First-principles data

Calculations on Fe substituting for Ir in Sr3CdIrO6 in R-3c (1 in 4) with DFT-LDA yield a length of lattice vector a of 9.389 Å, a cell length c of 11.49 Å, an average nearest-neighbor distance at the 6-coordinate dopant site of 1.892 Å and a change in average atomic volume of -1.147 %. Calculations on a Ga atom occupying a Zn lattice site in ZnGePAs in R3m (site fraction 1/7) with GGA-PBE yield a length of lattice vector a of 4.013 Å, a cell length c of 19.28 Å, an average nearest-neighbor distance at the 4-coordinate dopant site of 2.436 Å and a change in average atomic volume of 0.571 %. With GGA-PBEsol, we obtain for ordered In0.25Ga0.75P0.5As0.5 in Pmm2 (biaxial ε_∥ = +1% on (001) ≡ {001}_tet) a length of lattice vector a of 4.026 Å, a lattice parameter b of 4.038 Å and a cell length c of 11.24 Å. With GGA-PBEsol, we obtain for a Si atom occupying an Al lattice site in AlGaCO in P3m1 (site fraction 1/9) a length of lattice vector a of 3.284 Å, a cell length c of 5.114 Å, an average nearest-neighbor distance at the 4-coordinate dopant site of 2.336 Å and a change in average atomic volume of 1.784 %. Calculations on YSc2In3N6 in Cm with GGA-PBE yield a length of lattice vector a of 17.02 Å, a lattice parameter b of 3.328 Å and a cell length c of 5.761 Å. Calculations on Ta3Hf2C5 in R-3m with GGA-PBEsol yield a length of lattice vector a of 3.180 Å and a cell length c of 39.05 Å. With GGA-PBE, we obtain for Hf3GeO8 in P-43m a length of lattice vector a of 5.060 Å. Calculations on orthorhombic chromium monoboride with GGA-PBEsol yield a length of lattice vector a of 2.894 Å, a lattice parameter b of 7.773 Å, a cell length c of 2.894 Å, a mass per unit volume of 6.407 g/cm³, a mean nearest-neighbor separation of 1.953 Å and a min. internuclear distance of 1.767 Å. As measured, it has a = 2.96, b = 7.81, c = 2.94 Å (diffraction, on the paper's own axes) and a density of 6.17 g/cm³ (orthorhombic). With GGA-PBE, we obtain for a Cu atom occupying a Zn lattice site in ordered Mg0.5Zn0.5O in R-3m (biaxially strained by +1% in the (0001) plane ({111} in cubic notation), substituted fraction 1/7) a length of lattice vector a of 3.072 Å, a cell length c of 14.70 Å, an average nearest-neighbor distance at the 6-coordinate dopant site of 2.181 Å and a change in average atomic volume of -0.187 %. Calculations on PtHfSe2Te2 in Pm with PBE+D3(BJ) yield a length of lattice vector a of 6.136 Å, a lattice parameter b of 3.824 Å, a cell length c of 6.251 Å, a mass per unit volume of 8.907 g/cm³, a mean nearest-neighbor separation of 2.631 Å and a conventional-cell β of 90.57 deg. With GGA-PBE, we obtain for a Hf atom occupying a Zr lattice site in AlZrB4 in Pmmm (biaxially strained by +1% in the (001) plane ({10-10} in parent hexagonal indices), 1 out of 4 replaced) a length of lattice vector a of 3.143 Å, a lattice parameter b of 3.458 Å, a cell length c of 5.290 Å, an average nearest-neighbor distance at the 12-coordinate dopant site of 2.492 Å and a change in average atomic volume of -0.169 %. Calculations on a Sb atom occupying a Ge lattice site (site 3 of 5) in ordered Ge0.875Si0.125 in C2/m (x_Sb = 7.14%) with GGA-PBEsol yield a length of lattice vector a of 11.31 Å, a lattice parameter b of 8.036 Å, a cell length c of 8.244 Å, an average nearest-neighbor distance at the 4-coordinate dopant site of 2.655 Å and a change in average atomic volume of 3.861 %.